First-principles data

1. Mg3MoN4 (space group Pmn21, orthorhombic): MS-B86bl (remark: doubtful) directionally averaged hole effective mass (harmonic mean) 1.714 m0
2. BaVAs2O8 (space group C2/m), at 5 GPa: DFT-PBEsol density of states N(E) averaged over approximately E_F ± 0.4 eV 0.213 states/eV per atom, spin polarisation near the Fermi level 96.07 %, largest local spin magnetic moment μ_spin 0.938 μB
3. TiPt2S2Se4 (space group Cm, monoclinic), +4.5% shear strain between [100] and [010]: r2SCAN50 calculated band gap 3.08 eV
4. neptunium monophosphide (space group P63/mmc, hexagonal): DFT-PBEsol total magnetic moment per atom 1.84 μB per atom
5. PtAuSn6 (space group R-3, rhombohedral): PET-OMAD-S (machine-learned potential) (remark: without LO-TO splitting) highest optical phonon frequency at Γ 173 1/cm
6. SrCaInN (space group Cmcm, orthorhombic): HISS+SOC calculated band gap 0.00 eV
7. rutile TaO2 (space group P42/mnm), -3.6% biaxial strain in the (110) plane, other dimensions held: PET-MAD-S 1.6 (machine-learned potential) elastic strain energy 72.55 meV/atom, average in-plane stress (tensile positive) -31.58 GPa
8. Zn2Al (space group C2/c, monoclinic): DFT-PBEsol density of states N(E) averaged over approximately E_F ± 0.2 eV 0.294 states/eV per atom
9. MoRu2Co (space group Pmm2, orthorhombic): DFT (r2SCAN) E_form 0.08 eV atom⁻¹
10. Ti2NiLi5 (space group I4/mmm, tetragonal), on the lattice of Ti2NiZn5: hybrid DFT (HSE06) density of states N(E) averaged over approximately E_F ± 0.2 eV 0.720 states/eV per atom
11. K2TlPO4 (space group Imm2), -0.75% biaxial strain in the (001) plane: DFT (r2SCAN) volume 17.0 Å³ per atom
12. C15 ZrCr2: PET-OMAD-S (machine-learned potential) volume 14.6 Å³ per atom [experiment: volume = 15.65 Å³/atom (diffraction)]